DFT results

At the DFT-r2SCAN level, LuMnRh₂ (Pmmm) (cell parameters taken from TiMnRh₂) shows a calculated E_gap of 0.00 eV.

At the HSEsol level, orthorhombic BeSiN₂ (under biaxial strain of -0.75% in the (001) plane) shows a calculated E_gap of 6.32 eV.

At the AM05 level, Ti₄Mn₃Rh (P4/mmm) (under uniaxial strain of -3% in the [110] direction) shows a calculated E_gap of 0.00 eV.

According to HSE06+D3, ZrTiSe₂H₂Br₂ (R3m) has a calculated E_gap of 1.98 eV.

At the revPBE0 level, NaLiMgZrSe₄ (P2/m) shows a calculated E_gap of 2.08 eV.

At the DFT-r2SCAN level, Y₃Pd₃Zn₂Cd (Amm2) shows a calculated E_gap of 0.00 eV.

At the WC level, GeSe2 (Fdd2) (+3.6% shear strain between [100] and [010]) shows a calculated E_gap of 1.42 eV. In the lab, unstrained GeSe2 (amorphous) shows an optical gap of 2.18 eV (298 K, Tauc gap).

According to HSEsol, TiHf2TaO8 (C222) (remark: not the ground state) has a calculated E_gap of 1.97 eV.

At the DFT-HSE06 level, CrPO₄ (Cmcm) (under 15 GPa pressure) shows a calculated E_gap of 3.88 eV.

According to GW (G0W0@HSE06), Sc₂P₂Se₃Te₃ (Pm) (under 4 GPa pressure) (remark: doubtful) has a calculated E_gap of 0.45 eV.

According to DFT (LDA), Cu2Ge (Fm-3m) has a calculated E_gap of 0.00 eV.

At the GLLB-SC level, tetragonal TlInSe₂ (I4/mcm) shows a calculated E_gap of 1.68 eV. Experiment gives it a band gap of 1.12 eV (thermal gap from electrical transport).

According to DFT-PBEsol, MoFe₄Au (F-43m) (under biaxial strain of +2% in the (001) plane) (remark: doubtful) has a calculated E_gap of 0.00 eV.

At the r2SCAN+D3(BJ) level, C₂Br₃N (P2₁/c) (under 1.5 GPa pressure) shows a calculated E_gap of 3.41 eV.

According to DFT (LDA), fcc Au (under biaxial strain of -1.5% in the (111) plane) has a calculated E_gap of 0.00 eV. Experimentally, unstrained Au (Fm-3m) has a band gap of 0 eV (a metal, no gap).

At the DFT-HSE06 level, FrCsAu₆Se₄ (C2/m) ((010)-plane biaxial strain: +2.4%, cell clamped out of plane) shows a calculated E_gap of 3.08 eV.

According to DFT (LDA), lithium niobate-type MgTiO₃ (uniaxial ε_[1-100] = +2.25%, ε⊥ = 0) has a calculated E_gap of 3.41 eV. As measured, unstrained MgTiO3 (R-3) has a band gap of 3.7 eV (298 K).

At the DFT-HSE06 level, Au₂AsBi (I-42d) shows a calculated E_gap of 0.00 eV.

At the DFT-HSE06 level, RhIn₂ (Fm-3m) shows a calculated E_gap of 0.00 eV.

According to DFT-HSE06, YScN₂ (C2/m) has a calculated E_gap of 1.02 eV.

According to r2SCAN+rVV10, Nb3Mo3GaGe (R3) has a calculated E_gap of 0.00 eV.

According to DFT-HSE06, ZrIrCuIn (F-43m) has a calculated E_gap of 0.00 eV.

According to DFT-HSE06, D022 VAl₃ (I4/mmm) (+3.6% shear deformation between [100] and [001]) has a calculated E_gap of 0.00 eV.

According to DFT-HSE06, Ti₈MnWCo₂ (C2/m) (+4.5% shear deformation between [100] and [010]) has a calculated E_gap of 0.00 eV.

According to DFT-r2SCAN, Mn₅PtCo₆ (Cmmm) has a calculated E_gap of 0.00 eV.

According to DFT (LDA), 2H-WTe2 (P63/mmc) (at 1 GPa) has a calculated E_gap of 0.68 eV. Measurements on WTe2 (1T' monolayer, Pmn21) find a band gap of 0.06 eV (monolayer, film, doped, ARPES).

At the DFT-r2SCAN level, Bi2Te3-type In₂Te₃ shows a calculated E_gap of 0.00 eV. In the lab, In2Te3 (α, F-43m) shows a band gap of 1.1 eV (298 K).

At the DFT-r2SCAN level, alpha-TiAu (under biaxial strain of -3% in the (110) plane) shows a calculated E_gap of 0.00 eV.

According to DFT-r2SCAN, TiWB₂ (Amm2) has a calculated E_gap of 0.00 eV.

At the DFT-PBEsol level, Fe₁₂GaGe₃ (Imm2) (FM ordering) shows a calculated E_gap of 0.00 eV.

According to mBEEF, TaTcIrGa (P4₂/mmc) has a calculated E_gap of 0.00 eV.

According to TASK, In₂SbAsS₆Se₂ (P1) has a calculated E_gap of 2.62 eV.